crystal & symmetry & system & functional & remark & highest optical phonon frequency at Γ [cm^-1] & expt. \\
\hline
rhombohedral Y$_{2}$CdSiO$_{6}$ & #148 & - & DFT-r2SCAN & without LO-TO splitting & 738 & - \\
cubic TaKF$_{6}$ & #225 & - & PBEsol+D3(BJ)-ATM & without LO-TO splitting & 689 & - \\
orthorhombic IrCuGeS$_{4}$ & #74 & - & DFT-PBEsol & without LO-TO splitting & 419 & - \\
tetragonal Rh$_{2}$LaP$_{2}$ & #139 & - & DFT-HSE06 & without LO-TO splitting & 376 & - \\
rhombohedral Al$_{7}$PAs$_{6}$ & #160 & - & DFT-r2SCAN & without LO-TO splitting & 448 & - \\
BaAl2AuZn & I4mm & - & PET-MAD-S 1.6 (machine-learned potential) & without LO-TO splitting & 245 & - \\
Ca2Ti2SnSiO10 & C2 & +0.75% biaxial strain in the (010) plane & PET-OMAD-S (machine-learned potential) & without LO-TO splitting & 897 & - \\
monoclinic Sn$_{5}$S$_{2}$SeTe$_{2}$ & #12 & - & PET-OMat-S (machine-learned potential) & without LO-TO splitting & 163 & - \\
orthorhombic AgMgAsO$_{4}$ & #63 & - & PET-OMat-S (machine-learned potential) & without LO-TO splitting & 833 & - \\
tetragonal Ru$_{3}$Nb$_{2}$La & #123 & biaxially strained by +1.6% in the (100) plane & DFT-HSE06 & without LO-TO splitting & 285 & - \\
rhombohedral KHCl$_{2}$ & #166 & - & DFT-r2SCAN & without LO-TO splitting & 811 & - \\
trigonal Al$_{2}$Pt$_{2}$LaZn & #164 & - & DFT-r2SCAN & without LO-TO splitting & 318 & - \\
MgTiCu2Ga2 & P-3m1 & - & DFT-PBEsol & without LO-TO splitting & 313 & - \\
trigonal Ga$_{3}$InP$_{2}$As$_{2}$ & #156 & - & DFT-PBEsol & without LO-TO splitting & 358 & - \\
monoclinic ZnHgCd$_{2}$Se$_{4}$ & #8 & - & DFT-PBEsol & without LO-TO splitting & 208 & - \\
tetragonal ScZn$_{2}$LiSe$_{4}$ & #121 & - & PBEsol0 & without LO-TO splitting & 361 & - \\
cubic GaCoFeTi & #216 & - & DFT-HSE06 & without LO-TO splitting & 304 & - \\
Co3PtN & Pm-3m & +1% biaxial strain in the (001) plane & DFT-r2SCAN & without LO-TO splitting & 637 & - \\
trigonal Na$_{3}$HF$_{2}$ & #164 & - & DFT (LDA) & without LO-TO splitting & 909 & - \\
trirutile-type Ta$_{2}$MgO$_{6}$ & - & +1.6% axial strain in the [110] direction & DFT-PBEsol & without LO-TO splitting & 865 & - \\
triclinic LuCs$_{3}$BrCl$_{5}$ & #1 & - & DFT-HSE06 & without LO-TO splitting & 260 & - \\
Ca3Ti2O7 & I4/mmm & - & DFT-PBEsol & without LO-TO splitting & 746 & - \\
trigonal HfIn$_{2}$N$_{3}$ & #164 & - & DFT-r2SCAN & without LO-TO splitting & 428 & - \\
CaLaAuCu & Amm2 & - & DFT-r2SCAN & without LO-TO splitting & 189 & - \\
orthorhombic GeO$_{2}$ & #33 & -1% axial strain in the [100] direction & DFT-r2SCAN & without LO-TO splitting & 953 & unstrained GeO2 (rutile-type, P42/mnm): highest zone-centre phonon 873 cm⁻¹ (300 K, micro-Raman spectroscopy) \\
hexagonal NiZrSi & #189 & - & MACE-MPA-0 (machine-learned potential) & without LO-TO splitting & 372 & - \\
vacancy-ordered double perovskite SnRb$_{2}$Cl$_{6}$ & #225 & +2% axial strain in the [001] direction & r2SCAN+D3(BJ) & without LO-TO splitting & 313 & unstrained SnRb2Cl6 (Fm-3m): highest zone-centre phonon 318.2 cm⁻¹ (single crystal, 295 K, Raman) \\
Be2Ge2P3Sb & C2 & - & PET-OMat-S (machine-learned potential) & without LO-TO splitting & 572 & - \\
rhombohedral Hf$_{3}$Ge$_{3}$N$_{8}$ & #166 & ε$_{biax}$ = +3% in the (11-20) plane, all other strains zero & DFT-r2SCAN & without LO-TO splitting & 808 & - \\
tetragonal ZnNbTiHf & #99 & - & DFT-HSE06 & without LO-TO splitting & 238 & - \\
monoclinic Sc$_{2}$Te$_{2}$O$_{6}$ClF & #6 & - & DFT-r2SCAN & without LO-TO splitting & 842 & - \\
Cd3SnS3Te & R3m & - & DFT-r2SCAN & without LO-TO splitting & 264 & - \\